Computed values

According to SevenNet-0 (machine-learned potential), GeSi3 (P2/m) (remark: without LO-TO splitting) has a highest zone-center phonon frequency of 396 cm⁻¹. When Si0.75Ge0.25 (diamond-type random alloy, Fd-3m) is measured, the highest zone-centre phonon is 502 cm⁻¹ (film, 300 K, Raman scattering).

According to DFT (LDA), Sn2AgAs2 (R-3m) (remark: without LO-TO splitting) has a highest zone-center phonon frequency of 167 cm⁻¹.

At the SevenNet-0 (machine-learned potential) level, Hf2SiGeO8 (P2/m) (remark: without LO-TO splitting) shows a highest zone-center phonon frequency of 851 cm⁻¹.

According to RPBE, ordered Hg0.5Zn0.5O (P3m1) (remark: without LO-TO splitting) has a highest zone-center phonon frequency of 508 cm⁻¹.

According to PET-OMAD-S+D3(BJ) (machine-learned potential), Zn2MgS3 (P3m1) (+2% (0001) biaxial strain) (remark: without LO-TO splitting) has a highest zone-center phonon frequency of 380 cm⁻¹.

At the CHGNet 0.3.0+D3(BJ) (machine-learned potential) level, protactinium(V) oxybromide (PaOBr3) (C2/m) (remark: without LO-TO splitting) shows a highest zone-center phonon frequency of 470 cm⁻¹.

At the PET-OMAD-S (machine-learned potential) level, ordered Hf0.5Zr0.5C (P4/mmm) (remark: without LO-TO splitting) shows a highest zone-center phonon frequency of 547 cm⁻¹.

According to SevenNet-l3i5 (machine-learned potential), Sn7Si9 (R3m) (remark: without LO-TO splitting) has a highest zone-center phonon frequency of 409 cm⁻¹.